γ′-Ni3Al (Pm-3m): calculated and measured properties

### Poisson's ratio
| source | value | notes |
|---|---|---|
| AM05 | 0.296 | calculated |
| vdW-DF2 | 0.305 | calculated |
| rev-vdW-DF2 | 0.297 | calculated |
| PBE+D3 | 0.29 | calculated |
| r²SCAN | 0.284 | calculated |
| PBE0 | 0.29 | calculated |
| LDA | 0.312 | calculated |
| PBE | 0.295 | calculated |
| MS2 | 0.274 | calculated |
| B3LYP | 0.291 | calculated |
| rVV10 | 0.295 | calculated |
| MACE-MPA-0 (machine-learned potential) | 0.297 | calculated |
| PBEsol | 0.297 | calculated |
| HSE06 | 0.291 | calculated |
| lab | 0.305 | polycrystal, 298 K |
| lab | 0.308 | γ', polycrystalline average |
| lab | 0.3 | L1_2 |

### C12
| source | value | notes |
|---|---|---|
| PBE+D3 | 165 GPa | calculated |
| HSE06+D3 | 170 GPa | calculated |
| BEEF-vdW | 143 GPa | calculated |
| LDA | 190 GPa | calculated |
| HSE06 | 152 GPa | calculated |
| PBE0 | 155 GPa | calculated |
| RPBE | 138 GPa | calculated |
| r²SCAN | 165.9 GPa | calculated |
| PBE | 149.7 GPa | calculated |
| r2SCAN+D3 | 173 GPa | calculated |
| PBEsol | 170 GPa | calculated |
| rev-vdW-DF2 | 157 GPa | calculated |
| PET-OMat-S (machine-learned potential) | 155.5 GPa | calculated |
| r2SCANh | 163 GPa | calculated |
| lab | 148 GPa | quoted from Yoo |
| lab | 149 GPa | - |

### Lattice thermal conductivity at 300 K
| source | value | notes |
|---|---|---|
| r²SCAN | 20 W/(m K) | calculated |
| lab | 28.85 W/(m K) | thermal conductivity, 300 K, absolute longitudinal heat flow |

### Band gap
| source | value | notes |
|---|---|---|
| AM05 | 0.00 eV | calculated |
| MS0 | 0.00 eV | calculated |
| LDA | 0.00 eV | calculated |
| vdW-DF | 0.00 eV | calculated |
| PW91 | 0.00 eV | calculated |
| LDA+SOC | 0.00 eV | calculated |
| revPBE | 0.00 eV | calculated |
| optB88-vdW | 0.00 eV | calculated |
| PBE | 0.00 eV | calculated |
| r²SCAN | 0.00 eV | calculated |
| LAK | 0.00 eV | calculated |
| HSE06 | 0.00 eV | calculated |
| PBEsol | 0.00 eV | calculated |
| r2SCAN+rVV10 | 0.00 eV | calculated |
| lab | 0 eV | Cu3Au type, a metal, no gap |

### Net moment
| source | value | notes |
|---|---|---|
| RPBE | 0.19 μB/atom | calculated |
| HSE06 | 0.302 μB/atom | calculated |
| PBE | 0.174 μB/atom | calculated |
| PBEsol | 0.174 μB/atom | calculated |
| HSEsol | 0.3 μB/atom | calculated |
| PBE0 | 0.31 μB/atom | calculated |
| r2SCAN+D4 | 0.223 μB/atom | calculated |
| vdW-DF-cx | 0.177 μB/atom | calculated |
| rSCAN | 0.213 μB/atom | calculated |
| vdW-DF3-opt2 | 0.177 μB/atom | calculated |
| rVV10 | 0.188 μB/atom | calculated |
| r²SCAN | 0.224 μB/atom | calculated |
| LDA | 0.118 μB/atom | calculated |
| revPBE+D3 | 0.182 μB/atom | calculated |
| lab | 0.0563 μB | saturation moment per atom, magnetization measurement |
| lab | 0.0575 μB | saturation moment per atom, L12 |

### Density
| source | value | notes |
|---|---|---|
| r2SCAN+rVV10 | 7.76 g/cm³ | calculated |
| revTPSS | 7.77 g/cm³ | calculated |
| BEEF-vdW | 7.31 g/cm³ | calculated |
| PBEsol | 7.737 g/cm³ | calculated |
| PBE | 7.43 g/cm³ | calculated |
| derived from the RPA on the volume (on r2SCAN's orbitals) | 7.42 g/cm³ | calculated |
| r²SCAN | 7.69 g/cm³ | calculated |
| lab | 7.4 g/cm³ | L12 |
| lab | 7.5 g/cm³ | - |
| lab | 7.41 g/cm³ | - |

### Debye temperature
| source | value | notes |
|---|---|---|
| r²SCAN | 538.5 K | calculated |
| optB88-vdW | 490 K | calculated |
| LDA | 514 K | calculated |
| PBE0 | 515 K | calculated |
| BLYP | 456 K | calculated |
| vdW-DF2 | 445 K | calculated |
| PBEsol | 522.1 K | calculated |
| HSE06 | 501.8 K | calculated |
| r2SCAN0 | 444 K | calculated |
| MACE-MPA-0 (machine-learned potential) | 470.4 K | calculated |
| rev-vdW-DF2 | 503 K | calculated |
| RPBE | 488 K | calculated |
| revPBE+D3 | 537 K | calculated |
| PBE | 502.1 K | calculated |
| lab | 462 K | from elastic constants, from measured elastic constants |
| lab | 391 K | calorimetric, specific heat |
| lab | 438 K | single crystal, from elastic constants, from elastic moduli, Leibfried method |

### C44
| source | value | notes |
|---|---|---|
| BLYP | 101 GPa | calculated |
| vdW-DF-cx | 141 GPa | calculated |
| PET-OMat-S (machine-learned potential) | 126.7 GPa | calculated |
| vdW-DF2 | 98 GPa | calculated |
| AM05 | 148 GPa | calculated |
| LDA | 152 GPa | calculated |
| PBE0 | 141 GPa | calculated |
| r²SCAN | 153.8 GPa | calculated |
| PBE | 129.5 GPa | calculated |
| optB86b-vdW | 135 GPa | calculated |
| HSE06 | 134.4 GPa | calculated |
| PBEsol | 146.3 GPa | calculated |
| HSEsol | 153 GPa | calculated |
| optB88-vdW | 123 GPa | calculated |
| lab | 125 GPa | quoted from Yoo |
| lab | 120 GPa | γ' |

### Bulk modulus
| source | value | notes |
|---|---|---|
| PET-OMat-S (machine-learned potential) | 185.7 GPa | calculated |
| r2SCAN+D4 | 209 GPa | calculated |
| r2SCAN+D3 | 211 GPa | calculated |
| PBE | 180.4 GPa | calculated |
| LDA | 222 GPa | calculated |
| r2SCAN, Reuss's bound at 300 K | 193 GPa | calculated |
| optB86b-vdW | 192 GPa | calculated |
| PBE0 | 186 GPa | calculated |
| PET-OMat, Reuss's bound at 300 K, on a structure that the potential relaxed and DFT didn't | 178 GPa | calculated |
| HSE06+D3 | 205 GPa | calculated |
| r²SCAN | 203 GPa | calculated |
| PBEsol | 203.9 GPa | calculated |
| r2SCAN0 | 192 GPa | calculated |
| HSE06 | 181.5 GPa | calculated |
| lab | 171 GPa | - |
| lab | 165 GPa | powder, energy-dispersive XRD in diamond anvil cell |
| lab | 173.9 GPa | single crystal |
| lab | 174.3 GPa | γ' |

### C11
| source | value | notes |
|---|---|---|
| r2SCAN+D3 | 287 GPa | calculated |
| RPBE | 229 GPa | calculated |
| PBE0 | 249 GPa | calculated |
| MACE-MPA-0 (machine-learned potential) | 207.8 GPa | calculated |
| optB88-vdW | 248 GPa | calculated |
| PBE | 241.9 GPa | calculated |
| rVV10 | 244 GPa | calculated |
| PBEsol | 271.8 GPa | calculated |
| LAK | 237 GPa | calculated |
| LDA | 286 GPa | calculated |
| HSE06 | 240.4 GPa | calculated |
| r²SCAN | 276 GPa | calculated |
| vdW-DF3-opt2 | 259 GPa | calculated |
| PBE+D3 | 270 GPa | calculated |
| lab | 224 GPa | single crystal |